Simulation summary

With GGA-PBEsol, we obtain for hexagonal YN in No. 194 (from an initial WZ structure) a mean atomic volume of 16.7 Å^3/atom. Experiment gives YN (Fm-3m) a volume of 14.65 Å³/atom (diffraction).
With HSE06@PBE, we obtain for rhombohedral ordered GeSe0.5Te0.5 in No. 166 a computed minimum vertical band gap of 0.439 eV.
Calculations on trigonal ordered HfS1.5Se0.5 in No. 156 (under an applied pressure of 4 GPa) with optB88-vdW (remark: doubtful: the gap is so narrow that the bands may be inverted) yield an electron effective mass m* of 0.46 m_0.
Calculations on monoclinic ordered GeS0.5Te0.5 in No. 8 with r²SCAN yield an electron effective mass m* of 0.24 m_0.
Calculations on cubic MnN in No. 225 with GGA-PBE yield a computed E_gap of 0.00 eV.
Calculations on trigonal kalsilite (KAlSiO4) (-2% isotropic strain within the (0001) plane) with HSE06@PBE yield a computed E_gap of 6.47 eV.
With rVV10, we obtain for orthorhombic ordered Sn0.625Ge0.375O in No. 44 (+2.25% (001) biaxial strain, out-of-plane dimension fixed) (remark: doubtful) an orientationally averaged effective hole mass (harmonic average) of 1.484 m_0.
Calculations on rhombohedral InAlO3 in No. 160 with GGA-PBEsol (remark: doubtful) yield an orientationally averaged effective hole mass (harmonic average) of 1.473 m_0.
With r2SCAN+rVV10, we obtain for Pb2ZrTiO6 in P4mm (-2.4% biaxial strain in the (001) plane) a computed E_gap of 2.06 eV.
Calculations on a 2D form of ordered W0.5Mo0.5Se2 with GGA-PBEsol yield an IP of 5.25 eV.
Calculations on monoclinic TaRuS4 in No. 14 with rSCAN yield a density of states N(E) averaged over approximately EF ± 0.4 eV of 0.481 states/eV per atom.
With DFT-LDA, we obtain for GaAlSb2 in R3m a mean atomic volume of 28.1 Å^3/atom.
With AM05, we obtain for cubic CoAl3 in No. 221 (uniaxial strain ε = +3% along [111]) a density of states N(E) averaged over approximately EF ± 0.2 eV of 0.386 states/eV per atom, an energy difference ΔE with respect to the unstrained lattice of 6.175 meV per atom and a uniaxial tensile stress (negative in compression) of 4.789 GPa.
With r²SCAN, we obtain for cubic Hg2O in No. 224 a min. optical phonon freq. at Γ (imag. as negative) of -270.1 cm^-1.
Calculations on B2 CoAl in Pm-3m (at 6 GPa) with EAM (force field) (remark: without LO-TO splitting) yield a highest phonon wavenumber at q = 0 (without LO–TO splitting) of 317 cm^-1.
With PET-OMAD-S (machine-learned potential), we obtain for trigonal ordered W0.375Mo0.625N in No. 164 (-1% isotropic strain within the (0001) plane) an energy difference ΔE with respect to the unstrained lattice of 3.911 meV per atom and a ⟨σ∥⟩ (tension positive) of -6.405 GPa.